Computed values

According to r2SCAN+rVV10, Ca2SnGeF8 [P4mm] (at 1 GPa) has a unit-cell edge length a of 4.103 Å, a length of lattice vector c of 9.550 Å, a mass density of 4.375 g/cm3, an avg. NN distance rNN of 2.150 Å, a shortest bond length from Sn to its first coordination sphere of 2.105 Å and a longest center-to-vertex distance in the Sn coordination polyhedron of 2.197 Å.
Experiment gives ZnMn2Te4 (Fd-3m) a = 11 Å (spinel, sample contains ZnTe and unknown impurity, X-ray diffraction). At the DFT (PBE) level, ZnMn2Te4 [Fd-3m] shows a unit-cell edge length a of 11.49 Å, a mass density of 6.002 g/cm3 and an avg. NN distance rNN of 2.697 Å.
Experimentally, unstrained Ta0.5Hf0.5C (alloy, rock salt, Fm-3m) has a density of 13.6 g/cm³ (X-ray diffraction). According to DFT (PBE), HfTaC2 [P2/m] (+2.4% uniaxial strain along [100]) has a unit-cell edge length a of 5.722 Å, a b-axis length of 3.211 Å, a length of lattice vector c of 7.843 Å, a mass density of 13.26 g/cm3, an avg. NN distance rNN of 2.271 Å and a shortest bond length from Hf to its first coordination sphere of 2.292 Å.
According to DFT (PBE), CoGa8Ge2Tm3 [Pmmm] has a unit-cell edge length a of 4.034 Å, a b-axis length of 4.230 Å and a length of lattice vector c of 15.47 Å.
At the r2SCAN meta-GGA level, ordered W0.375Mo0.625N [P3m1] shows a unit-cell edge length a of 2.850 Å, a length of lattice vector c of 22.97 Å, a mass density of 11.75 g/cm3, an avg. NN distance rNN of 2.154 Å, a shortest bond length from N to its first coordination sphere of 2.125 Å and a longest center-to-vertex distance in the N coordination polyhedron of 2.260 Å.
According to DFT (PBEsol), CaO6PbTiZr [Pm] ((010)-plane biaxial strain: +3%) has a unit-cell edge length a of 4.466 Å, a b-axis length of 3.826 Å, a length of lattice vector c of 8.088 Å, a mass density of 5.795 g/cm3, an avg. NN distance rNN of 2.012 Å and a shortest bond length from Ti to its first coordination sphere of 1.749 Å.
According to DFT (PBE), GaIn2BN4 [Cm] (at 4 GPa) has a unit-cell edge length a of 11.87 Å, a b-axis length of 3.264 Å, a length of lattice vector c of 5.522 Å, a mass density of 6.330 g/cm3 and an avg. NN distance rNN of 1.798 Å.
According to DFT (PBEsol), Co2KLaO6 [P4/mmm] has a unit-cell edge length a of 5.381 Å, a length of lattice vector c of 3.722 Å, a mass density of 6.036 g/cm3 and an avg. NN distance rNN of 2.033 Å.
According to r2SCAN meta-GGA, Cd4SSe3 [P3m1] has a unit-cell edge length a of 4.295 Å, a length of lattice vector c of 14.01 Å, a mass density of 5.333 g/cm3 and an avg. NN distance rNN of 2.612 Å.
At the DFT (PBEsol) level, ordered LiTa0.5Nb0.5O3 [Amm2] (at 5 GPa) shows a unit-cell edge length a of 5.613 Å, a b-axis length of 6.422 Å, a length of lattice vector c of 7.248 Å, a mass density of 4.877 g/cm3, an avg. NN distance rNN of 1.871 Å and a shortest bond length from Nb to its first coordination sphere of 1.765 Å.
In experiments on AlTaO4 (alumotantite, Pbcn), the density is 7.47 g/cm³. At the DFT (PBE) level, AlTaO4 (aluminum orthotantalate) [P-4m2] shows a unit-cell edge length a of 3.415 Å, a length of lattice vector c of 5.197 Å, a mass density of 7.449 g/cm3, an avg. NN distance rNN of 1.922 Å, a shortest bond length from O to its first coordination sphere of 1.920 Å and a longest center-to-vertex distance in the O coordination polyhedron of 1.924 Å.
Experimentally, BaF4Pd (I4/mcm) has a = 6.12, c = 10.981 Å (KBrF4 type) and a density of 5.17 g/cm³ (KBrF4 type, pycnometry). According to DFT (PBE), BaF4Pd [I4/mcm] has a unit-cell edge length a of 6.281 Å, a length of lattice vector c of 11.02 Å, a mass density of 4.886 g/cm3, an avg. NN distance rNN of 2.120 Å, a shortest bond length from Pd to its first coordination sphere of 2.001 Å and a longest center-to-vertex distance in the Pd coordination polyhedron of 2.001 Å.
According to DFT (PBE), C3Hf4N [R-3m] ((0001)-plane biaxial strain: +1%) has a unit-cell edge length a of 3.305 Å, a length of lattice vector c of 31.82 Å, a mass density of 12.64 g/cm3, an avg. NN distance rNN of 2.297 Å, a shortest bond length from C to its first coordination sphere of 2.272 Å and a longest center-to-vertex distance in the C coordination polyhedron of 2.365 Å.
As measured, unstrained TaSe2 (2H, P63/mmc) has a = 3.437 Å and a density of 8.66 g/cm³. At the PBE+D3(BJ) level, TaSe2 [P63/mmc] (-0.75% biaxial strain in the (0001) plane) shows a unit-cell edge length a of 3.400 Å, a length of lattice vector c of 12.72 Å, a mass density of 8.837 g/cm3, an avg. NN distance rNN of 2.589 Å, a shortest bond length from Se to its first coordination sphere of 2.589 Å and a longest center-to-vertex distance in the Se coordination polyhedron of 2.589 Å.
According to DFT (PBE), a sheet of ordered In0.5Ga0.5Se has a unit-cell edge length a of 3.938 Å, an avg. NN distance rNN of 2.592 Å, a thickness between the outermost atoms of 5.125 Å, a shortest bond length from Se to its first coordination sphere of 2.541 Å and a longest center-to-vertex distance in the Se coordination polyhedron of 2.643 Å.
According to DFT (PBEsol), GeSiO4 [C2] (at 9 GPa) has a unit-cell edge length a of 4.381 Å, a b-axis length of 8.605 Å, a length of lattice vector c of 7.811 Å, a mass density of 3.715 g/cm3, an avg. NN distance rNN of 1.638 Å and a shortest bond length from Si to its first coordination sphere of 1.597 Å.
At the DFT (PBEsol) level, μ-Nb7Ni6 shows a unit-cell edge length a of 4.870 Å, a length of lattice vector c of 26.63 Å, a mass density of 9.131 g/cm3 and an avg. NN distance rNN of 2.539 Å.
According to DFT (PBE), MnO8Pt3 [C2/m] ((001)-plane biaxial strain: +1.5%) has a unit-cell edge length a of 9.083 Å, a b-axis length of 6.321 Å, a length of lattice vector c of 4.519 Å, a mass density of 9.832 g/cm3, an avg. NN distance rNN of 1.970 Å and a shortest bond length from Pt to its first coordination sphere of 2.008 Å.
At the DFT (PBE) level, Al2As2GaSb [I-4m2] (at 2 GPa) shows a unit-cell edge length a of 4.135 Å, a length of lattice vector c of 17.52 Å, a mass density of 4.383 g/cm3, an avg. NN distance rNN of 2.507 Å, a shortest bond length from Sb to its first coordination sphere of 2.622 Å and a longest center-to-vertex distance in the Sb coordination polyhedron of 2.622 Å.
According to DFT (PBE), CTaTi [P3m1] has a unit-cell edge length a of 3.083 Å, a length of lattice vector c of 4.927 Å, a mass density of 9.857 g/cm3 and an avg. NN distance rNN of 2.156 Å.
At the PBE+U level, As2MnO4 [P42/mbc] shows a unit-cell edge length a of 8.758 Å and a length of lattice vector c of 5.865 Å.
At the DFT (PBE) level, Ti2CN [R-3m] (-1.2% uniaxial strain along [1-100]) shows a unit-cell edge length a of 3.007 Å, a length of lattice vector c of 14.93 Å, a mass density of 5.152 g/cm3, an avg. NN distance rNN of 2.129 Å, a shortest bond length from Ti to its first coordination sphere of 2.127 Å and a longest center-to-vertex distance in the Ti coordination polyhedron of 2.153 Å.
At the r2SCAN meta-GGA level, WSnS4 [Imma] (+0.5% uniaxial strain along [010]) shows a unit-cell edge length a of 6.770 Å, a b-axis length of 7.647 Å, a length of lattice vector c of 10.64 Å, a mass density of 5.193 g/cm3, an avg. NN distance rNN of 2.435 Å and a shortest bond length from Sn to its first coordination sphere of 2.621 Å.
In the lab, AlKO4Si (P63) shows a = 5.163, c = 8.706 Å (diffraction) and a density of 2.61 g/cm³ (kalsilite). At the r2SCAN meta-GGA level, low kalsilite (AlKO4Si) shows a unit-cell edge length a of 5.151 Å, a length of lattice vector c of 8.780 Å, a mass density of 2.603 g/cm3 and an avg. NN distance rNN of 1.826 Å.